Simulation summary

We ran AM05 on zinc blende HgSe (space group F$\bar{4}$3m, #216) (biaxially strained by +1.5% in the (001) plane) and found that its calculated band gap is 0.00 eV. As measured, unstrained HgSe (F-43m) has a band gap of 0.0 eV (zero-gap material).

When SnWSe$_4$ (space group P3m1, #156) (under 4 GPa pressure) is calculated with rev-vdW-DF2, the calculated band gap is 0.00 eV.

When TiGeSiO6 (space group P2) (-2% uniaxial strain along [010]) is calculated with DFT (PBEsol), the calculated band gap is 4.30 eV.

When Cu$_3$Sn (space group P6$_3$/mmc, #194) is calculated with r²SCAN+rVV10, the calculated band gap is 0.00 eV. When Cu3Sn (phase not stated) is measured, the band gap is 0 eV (a metal, no gap).

When W$_2$Mo$_2$Se$_3$Te$_5$ (space group P3m1, #156) (under uniaxial strain of -2% in the [0001] direction) is calculated with GLLB-SC, the calculated band gap is 0.48 eV.

We ran DFT-LDA on CdCl2-type NiCl$_2$ (under 3 GPa pressure) and found that its calculated band gap is 0.47 eV. As measured, NiCl2 (R-3m) at ambient pressure has a band gap of 4.7 eV (single crystal, 100 K, photoconductivity).

When HfSi3O8 (space group Cmmm) is calculated with DFT (PBEsol), the calculated band gap is 3.27 eV.

When Ba$_2$MgB$_6$O$_{12}$ (space group R$\bar{3}$, #148) is calculated with HSE06@PBE, the calculated band gap is 6.95 eV. In experiments on it, the optical gap is 6.97 eV (single crystal, UV transmission cut-off).

We ran DFT-LDA on TiW (space group Cmmm, #65) (under uniaxial strain of +3.6% in the [001] direction) and found that its calculated band gap is 0.00 eV.

When Al3P2As (space group P3m1) (+4.5% shear strain between [1-100] and [11-20]) is calculated with DFT (PBE), the calculated band gap is 1.06 eV.

When PbCaSb4O12 (space group P-31m) is calculated with DFT (PBEsol), the calculated band gap is 2.43 eV.

When TeGeO4 (space group Cmmm) is calculated with DFT (PBE), the calculated band gap is 0.48 eV.